Within DFT-PBEsol, the (001) surface of theta-Al2O3 [C2/m] (10.9 Å film) is found to have an E_vac − E_VBM of 6.63 eV.
A sheet of Sb2Se2Te [R-3m] (1 layer) was studied in PBE+D3, where its E_vac − E_VBM equals 5.41 eV.
The (11-20) surface of InGa3AlP5 [R3m] (3.9 Å film) was studied in DFT-r2SCAN, where its E_vac − E_VBM equals 5.92 eV.
A two-dimensional structure of 3R-MoS2 [R3m, No. 160] (4-layer-thick film) was studied in r2SCAN+D3(BJ)-ATM (remark: doubtful), where its E_vac − E_VBM equals 5.42 eV. Experimentally, MoS2 (2H monolayer, P63/mmc) has an ionisation energy of 6.02 eV (monolayer, UPS).